DFT results

Q: What does DFT (r2SCAN) give for Sr4V4O11 (C2)?
A: The largest atomic moment is 1.40 μB, the magnetisation is 0.00 T and the lead of parallel spins over the best other order is -26 meV per magnetic atom.

Task: estimate the r²SCAN+U result for Zn3Ni3(AsO4)4 (P21/c).
Answer: largest atomic moment 1.70 μB, magnetisation 0.00 T and lead of parallel spins over the best other order -2 meV per magnetic atom

Task: estimate the DFT (r2SCAN) result for Mn2CoGe (manganese cobalt germanide) (Imm2).
Answer: largest atomic moment 3.50 μB, magnetisation 0.00 T, size of the spin polarisation at Fermi level 0.00 % and lead of parallel spins over the best other order -43 meV per magnetic atom
In the lab, Mn2CoGe (F-43m) shows a saturation moment per atom of 0.7475 μB (polycrystal, 5 K, SQUID).

Q: What does DFT (r2SCAN) give for Fe3P (I-4)?
A: The largest atomic moment is 2.66 μB, the magnetisation is 1.79 T, the size of the spin polarisation at Fermi level is 36 % and the lead of parallel spins over the best other order is 49 meV per magnetic atom.
In the lab, it shows an ordered moment of 2.12 μB (Fe3P type, for Fe, Fe(I) site, neutron diffraction) and a saturation magnetisation of 1.19 T (tetragonal, 293 K).

Task: estimate the DFT (r2SCAN) result for Y9Mg4Co (P63/mmc).
Answer: largest atomic moment 0.42 μB, magnetisation 0.04 T, size of the spin polarisation at Fermi level 18 % and lead of parallel spins over the best other order 17 meV per magnetic atom

Task: estimate the r²SCAN+U result for MgMoF6 (magnesium molybdenum fluoride) (R-3) (remark: the magnetic order is undecided).
Answer: largest atomic moment 1.13 μB, magnetisation 0.22 T and lead of parallel spins over the best other order 0.0 meV per magnetic atom

Q: What does DFT (r2SCAN) give for LaScSi (I4/mmm)?
A: The largest atomic moment is 0.25 μB, the magnetisation is 0.15 T, the size of the spin polarisation at Fermi level is 61 % and the lead of parallel spins over the best other order is 7 meV per magnetic atom.

Q: What does r²SCAN+U give for Ba2MnTiO6 (barium manganese titanium oxide) (Fm-3m)?
A: The largest atomic moment is 2.64 μB, the magnetisation is 0.00 T and the lead of parallel spins over the best other order is -14 meV per magnetic atom.

Q: What does DFT (r2SCAN) give for Nd4Cd3 (R-3) (remark: 4f moments left out)?
A: The largest atomic moment is 0.45 μB, the magnetisation is 0.11 T and the size of the spin polarisation at Fermi level is 23 %.

Q: What does DFT (r2SCAN) give for Fe2Pd5 intermetallic (C2/c)?
A: The largest atomic moment is 3.48 μB, the magnetisation is 0.96 T, the size of the spin polarisation at Fermi level is 66 % and the lead of parallel spins over the best other order is 46 meV per magnetic atom.

Q: What does r²SCAN+U give for Ca3Mn2WO9 (calcium manganese tungsten oxide) (P21/c)?
A: The largest atomic moment is 3.48 μB, the size of the spin polarisation at Fermi level is 100 % and the lead of parallel spins over the best other order is 7 meV per magnetic atom.

Task: estimate the DFT (r2SCAN) result for filled skutterudite NaFe4Sb12.
Answer: largest atomic moment 1.64 μB, magnetisation 0.00 T, size of the spin polarisation at Fermi level 0.00 % and lead of parallel spins over the best other order -48 meV per magnetic atom
In the lab, it shows an ordered moment of 0.25 μB (for Fe).

Q: What does r²SCAN+U+rVV10 give for CaMo2O4 (Fd-3m)?
A: The largest atomic moment is 1.76 μB, the magnetisation is 0.00 T and the lead of parallel spins over the best other order is -88 meV per magnetic atom.

Q: What does DFT (r2SCAN) give for RaY2NiO5 (radium yttrium nickel oxide) (Immm)?
A: The largest atomic moment is 1.54 μB, the magnetisation is 0.00 T and the lead of parallel spins over the best other order is -83 meV per magnetic atom.

Q: What does DFT (r2SCAN) give for CaGd2O4 (calcium gadolinium oxide) (Fd-3m)?
A: The largest atomic moment is 6.86 μB, the magnetisation is 0.00 T and the lead of parallel spins over the best other order is -4 meV per magnetic atom.

Task: estimate the DFT (r2SCAN) result for TiCrAs2 (titanium chromium arsenide) (Pmma).
Answer: largest atomic moment 3.08 μB, magnetisation 0.52 T, size of the spin polarisation at Fermi level 23 % and lead of parallel spins over the best other order 11 meV per magnetic atom